Simulation summary

According to GGA-PBEsol, the (101) Gd₂O₂Se surface (No. 139) (10.9 Å thick film) has an electron affinity of 1.70 eV.
According to rev-vdW-DF2, an ultrathin sheet of SnMgO₂ (No. 39) (2-layer) has an ionisation energy of 5.10 eV.
According to r²SCAN+rVV10, Ge2SeTe (P21/m) (remark: doubtful: the gap is so narrow that the bands may be inverted) has a directionally averaged hole effective mass (harmonic mean) of 0.118 m0.
According to GGA-PBE, NbW₂Mo (No. 35) has a density of states N(E) averaged over approximately EF ± 0.2 eV of 0.418 states/eV per atom and an average Fermi velocity of 7.277 10⁵ m/s.
At the GGA-PBE level, a neutral N vacancy in LiSrN (P42/mmc) (24-atom cell) shows a total spin moment per cell of 0.999 μ_B and a largest atomic spin magnetic moment of 0.025 μ_B.
At the GGA-PBE level, a substitutional fluorine impurity at the oxygen site in Ga₂CO (No. 160) (on 1 of 7 sublattice sites) shows a density of states N(E) averaged over approximately EF ± 0.4 eV of 0.099 states/eV per atom.
At the GGA-PBEsol level, the (100) surface of Mg3Zn2O5 (C2/m) (12.9 Å film) shows a work function of 5.14 eV.
According to PBE+D3(BJ), a neutral indium antisite on the arsenic site (site 1 of 2) in InAl₃NAs₃ (No. 8) (cell size N_atoms = 32) has a theoretical HOMO-LUMO energy gap ΔEHL of 0.000 eV.
According to HSE06@PBE, the (101) rutile GeO₂ surface (No. 136) (7.3 Å thick film) has a theoretical Eg^dir of 3.776 eV. When bulk GeO2 (rutile, P42/mnm) is measured, the band gap is 4.68 eV.
At the GGA-PBEsol level, Cd₂MgZn₃O₆ (No. 1) shows a CBM effective mass of 0.12 m0.
At the r²SCAN+SOC level, Cs₂Os₄O₁₁N (No. 1) (long dopant–dopant distance) shows a density of states N(E) averaged over approximately EF ± 0.4 eV of 0.497 states/eV per atom.
According to GGA-PBE, defect chalcopyrite ZnGa₂Te₄ has a cell length a of 6.057 angstrom and a c of 12.01 angstrom. Measurements on it find a = 5.937, c = 11.87 Å (defect chalcopyrite, 298 K, structure uncertain).
At the revTPSS level, the (010) alpha-HGaO₂ surface (4.5 Å thick film) shows an ionisation energy of 8.46 eV.
At the DFT-LDA level, Ru₂NiAl₃ (No. 65) (biaxially strained by +0.75% in the (001) plane) (remark: doubtful) shows a density of states N(E) averaged over approximately EF ± 0.4 eV of 0.322 states/eV per atom.
At the GGA-PBE level, a neutral N vacancy (site 3 of 4) in GaY3N4 (P3m1) (32-atom cell, from the pure elements) shows an energy of formation of 1.27 eV.
At the GGA-PBEsol level, Ni substituting for Co in VCoSi (I-4m2) (under -1% of biaxial strain in the (001) plane (on the ordered crystal's own axes), 25% Ni) shows a cell length a of 3.753 angstrom, a c of 5.429 angstrom, a ⟨dNN⟩ (dopant site, 8-fold coordination) of 2.329 angstrom and a change in cell volume per atom of 0.418 %.
At the GGA-PBE level, the (110) surface of rock-salt InN (Fm-3m) (11.5 Å film) shows a work function of 4.43 eV.
According to PET-MAD-S 1.6 (machine-learned potential), SnSi₃ (No. 42) has a cell volume per atom of 24.8 A^3/atom.
At the GGA-PBE level, the (11-20) ω-Ti surface (4.5 Å thick film) (remark: doubtful: it includes the strain energy of another functional's geometry) shows a surface energy σ of 1.95 J/m2. In experiments on Ti (P63/mmc), the mean surface energy is 1.7 J/m².
At the GGA-PBE level, the (100) Mg₂SnSiN₄ surface (No. 82) (11.8 Å thick film) (remark: doubtful: it includes the strain energy of another functional's geometry) shows a surface energy σ of 2.75 J/m2.
At the GGA-PBEsol level, the (100) MgGeO₃ surface (No. 12) (18.5 Å thick film) shows a surface energy σ of 0.36 J/m2.
At the AM05 level, the (110) surface of TaMo2 (Fmmm) (5.3 Å film) shows a work function of 3.55 eV.
According to LAK, MgCd4HgS6 (Cm) has a CBM effective mass of 0.19 m0.
At the LAK level, HfTiO₄ (No. 109) (remark: doubtful: it includes the strain energy of another functional's geometry) shows a heat of formation of -3.64 eV per atom. Experiment gives HfTiO4 (orthorhombic alpha-PbO2 type, disordered, Pbcn) a formation enthalpy of -2034 kJ/mol, or -3.513 eV/atom (powder, 298 K, oxide-melt solution calorimetry with tabulated oxide enthalpies).
At the RPBE level, the (111) CaF2-type CoSi₂ surface (12.3 Å thick film) shows a work function of 4.92 eV. In the lab, CoSi2 (Fm-3m) shows a work function of 4.62 eV (polycrystal).
At the GGA-PBEsol level, a neutral indium antisite on the arsenic site (next to 1 Ga and 3 In) in InGaPAs (No. 156) (cell size N_atoms = 32) shows a theoretical HOMO-LUMO energy gap ΔEHL of 0.000 eV.
According to optB86b-vdW, the (0001) surface of hcp Pd (P63/mmc) (6.8 Å film) has a density of states N(E) averaged over approximately EF ± 0.2 eV of 2.331 states/eV per atom.
At the GGA-PBE level, TiNbMo2 (Imm2) shows a cell length a of 3.192 angstrom, a cell length b of 4.474 angstrom, a c of 9.208 angstrom, a D_calc of 8.402 g/cm³, an average distance from each atom to its closest neighbor of 2.720 angstrom and a minimum interatomic distance of 2.688 angstrom.
According to SevenNet-0 (machine-learned potential), RuIr (No. 187) has a cell volume per atom of 14.3 A^3/atom.
At the PBE+D3(BJ) level, a neutral tungsten monovacancy in WMoSSe₃ (No. 156) (cell size N_atoms = 24) shows an average outward movement of the atoms coordinating the defect site of -0.015 angstrom and a displacement d_max of the most displaced host atom of 0.117 angstrom.
According to GGA-PBEsol, the (110) surface of rock-salt KCl (Fm-3m) (8.8 Å film) has an ionisation energy of 5.85 eV. Experimentally, KCl (Fm-3m) has an ionisation energy of 8.72 eV (photoelectric threshold).
According to GGA-PBE, the (100) surface of Sc3Pb (I4/mmm) (6.5 Å film) has a density of states N(E) averaged over approximately EF ± 0.2 eV of 1.729 states/eV per atom.